Crystal	Case	Functional	Result	expt.
β-CuAlO₂	-	DFT (r2SCAN)	calculated band gap 0.8 eV	-
L12 TiIr₃	at 10 GPa	CHGNet 0.3.0 (machine-learned potential)	volume 14 Å³ per atom	TiIr3 (Pm-3m) at ambient pressure: volume = 14.36 Å³/atom (diffraction)